Calculated properties

sX-LDA gives CP4Si2 (space group Aea2) (+5.4% shear deformation between [010] and [100]) a calculated band gap of 0.2 eV.
r²SCAN+D3(BJ) predicts that C4H8N2O4 (space group C2/m) (+2.4% shear deformation between [100] and [010]) has a calculated band gap of 3.2 eV.
AM05 gives AsSeU (space group P4/nmm) a net magnetization of 0.7 μB/atom. As measured, it has a saturation moment per atom of 0.43 μB (4.2 K, spontaneous moment from easy-axis magnetisation).
DFT (r2SCAN) predicts that Hf3ZrO2 (space group C2/m) has a unit-cell parameter a of 10.19 angstrom, a b of 6.345 angstrom, a length of lattice vector c of 7.645 angstrom, a density of 11.83 g/cc, a nearest-neighbor distance averaged over all atoms of 2.263 angstrom and an angle β between the conventional lattice vectors a and c of 131.6 °.